{"compound": "MoWSe₄", "space_group": "Cc", "method": "PBE0@PBE", "computed smallest direct gap [eV]": 2.219, "experimental value": "MoWSe4 (alloy, P63/mmc): smallest direct gap 1.6 eV (80 K, reflectance)"}
{"compound": "Al₂InYO₆", "space_group": "R32", "system": "lattice fixed to that of LaYAl₂O₆", "method": "PBEsol", "computed smallest direct gap [eV]": 2.067}
{"compound": "magnesium titanate (MgTiO₃)", "space_group": "C2/c", "method": "PBE", "computed smallest direct gap [eV]": 3.572, "experimental value": "MgTiO3 (R-3): band gap 3.7 eV (298 K)"}
{"compound": "Ga₅CuSe₈", "space_group": "P4̄2m", "system": "ε_[110] = -1.2%, uniaxial", "method": "LDA", "computed smallest direct gap [eV]": 0.465}
{"compound": "AlGa₂N₃", "space_group": "Cm", "system": "(001) in-plane biaxial strain of -1.5%", "method": "HSE06@PBE", "computed smallest direct gap [eV]": 4.007, "experimental value": "AlGa2N3 (alloy, P63mc): band gap 4.09 eV (film, photoluminescence peak)"}
{"compound": "α-germanium telluride", "space_group": "R3m", "system": "(0001) in-plane biaxial strain of +2%", "method": "r2SCAN", "computed smallest direct gap [eV]": 0.458}
{"compound": "wurtzite SiGe", "space_group": "P63mc", "method": "GW (G0W0@PBE)", "computed smallest direct gap [eV]": 1.095}
{"compound": "β-tin nitride", "system": "ε_[0001] = +2%, uniaxial", "method": "PBE0", "computed smallest direct gap [eV]": 2.049, "experimental value": "unstrained Sn3N4 (γ, spinel, Fd-3m): band gap 1.55 eV"}
{"compound": "W₂SrBaO₈", "space_group": "I4̄", "system": "(001) in-plane biaxial strain of +0.75%", "method": "HSE06", "computed smallest direct gap [eV]": 5.920}
{"compound": "Ga2AlBAs4", "space_group": "Pm", "system": "+1.5% uniaxial strain along [100]", "method": "PBEsol0", "computed smallest direct gap [eV]": 1.967}
{"compound": "SnHfSrPbO₆", "space_group": "Pmmm", "system": "lattice fixed to that of BaSrHfSnO₆", "method": "HSE06@PBE", "computed smallest direct gap [eV]": 4.665}
{"compound": "PbCaTi2O6", "space_group": "Cmcm", "method": "PBEsol", "computed smallest direct gap [eV]": 1.177}